Computed values

## BaZrO3 [I4/mcm]
PBE0@PBE results
computed bandgap: 5.75 eV
measured: BaZrO3 (cubic perovskite, Pm-3m): band gap 5.3 eV

## BN, isolated sheet
DFT-LDA results
ionization energy: 6.13 eV

## rocksalt HfC [No. 225]
DFT (PBEsol) results
remark: doubtful
cell length a: 4.605 Å
average nearest-neighbour interatomic distance: 2.303 Å
measured: a = 4.63 Å (fcc, pyrolytic deposit)

## trigonal Zn2SSe [No. 156], (11-20) face, thickness t = 5.8 Å
r2SCAN+D3(BJ) results
electron affinity χ: 3.25 eV

## TiTa2N3 [I4/mmm], neutral N vacancy (next to 5 Ta and 1 Ti), 30-atom cell, from the pure elements
r2SCAN meta-GGA results
remark: doubtful: it includes the strain energy of another functional's geometry
defect formation energy: 0.42 eV

## rhombohedral BiScAl2O6 [No. 146], neutral lithium interstitial (Li_i), 40-atom cell, chemical potentials of the pure elements
DFT (PBEsol) results
defect formation energy: 1.90 eV

## wurtzite GaSb, (10-10) face, thickness t = 14.9 Å
DFT (PBEsol) results
average nearest-neighbour interatomic distance: 2.624 Å
film thickness (nucleus to nucleus): 13.02 Å
shortest nearest-neighbor distance: 2.572 Å

## cubic SnS2 [No. 227], (001) face, thickness t = 7.8 Å
r2SCAN meta-GGA results
electron affinity χ: 4.85 eV
measured: SnS2 (2H polytype, hexagonal layered, P-3m1): electron affinity 4.16 eV (single crystal, (001) face, 300 K, IPES and XPS secondary electron cut-off)

## trigonal SnSi3C4 [No. 156], neutral antisite silicon on the carbon sublattice (SiC) (site 3 of 4), -1.5% biaxial epitaxial strain on (0001) (ordered-phase indexing), 32-atom simulation cell, elemental phases as reference
PET-OMat-S+D3(BJ) (machine-learned potential) results
defect formation energy: 3.66 eV

## Ti2NbN3 [P-1], neutral N vacancy (site 3 of 4), 24-atom cell, from the pure elements
DFT-LDA results
defect formation energy: 2.85 eV

## rhombohedral Zr2Rh4AlPb [No. 166]
DFT (PBEsol) results
near-Fermi-level density of states (DOS, window half-width ≈ 0.4 eV): 0.588 states/eV per atom

## rhombohedral Mg2TiGeO6 [No. 146], nitrogen substitutional on oxygen (NO) (site 2 of 2), substitution level 1/24
r2SCAN+D3(BJ)-ATM results
total spin magnetic moment of the cell: 1 Bohr magnetons
maximum atom-resolved spin moment: 0.612 Bohr magnetons